At the SevenNet-0 (machine-learned potential) level, Cr1 Pd1 Sb2 (No. 164) (remark: without LO-TO splitting) shows a highest optical phonon frequency at Γ of 169 cm⁻¹.
At the MS2 level, tetragonal SiS2(110) (No. 122) (13.3 Å film) shows an electron affinity χ of 4.20 eV.
At the HSE06@PBE level, wurtzite AlSb(11-20) (8.8 Å film) shows an ionization energy of 5.35 eV. In experiments on AlSb (F-43m), the ionisation energy is 5.2 eV.
At the r2SCAN level, ordered NiGe0.5Si0.5(010) (No. 26) (11.3 Å film) (remark: doubtful: it includes the strain energy of another functional's geometry) shows a specific surface energy of 2.16 J/m^2.
At the PBEsol level, As5 Ga6 N1 (No. 157) shows an aggregate compressional wave velocity VP of 5.067 km s⁻¹, a polycrystalline shear wave velocity of 2.894 km s⁻¹ and a θD from elastic constants of 351.1 K.
According to HSE06@PBE, beta-Ge3N4(0001) (No. 176) (6.2 Å film) has an electron affinity χ of 4.83 eV.
At the optB88-vdW level, cubic perovskite CsSnCl3 shows a volume of 35.4 Å³/atom. In experiments on it, the volume is 33.35 Å³/atom (diffraction).
According to revPBE, the (110) surface of Mg2PdZn (P4/mmm) (6.8 Å film) has a workfunction of 3.50 eV.
According to PBE+D3(BJ), vanadium on the W site (next to 6 S) in ordered WS1.5Se0.5 (No. 156) (25% V) has a lattice constant a of 3.183 Å, a length of lattice vector c of 12.13 Å, a mean distance between the dopant and its 6 nearest neighbours of 2.358 Å and a relative variation of the volume per atom of -1.258 %.
At the r2SCAN level, Ag1 Al5(001) (No. 10) (20.8 Å film) shows a specific surface energy of 0.90 J/m^2.
According to PET-MAD-S 1.6+D3(BJ) (machine-learned potential), a nanosheet of Br1 P1 Zn2 (No. 156) (2 layers) has a cleaving energy of 0.32 J/m^2.
According to PBEsol, a (11-20)-cut slab of Ca1 Si2 (about 12 Å thick, with Ba for the outermost Ca) has a workfunction of 3.04 eV.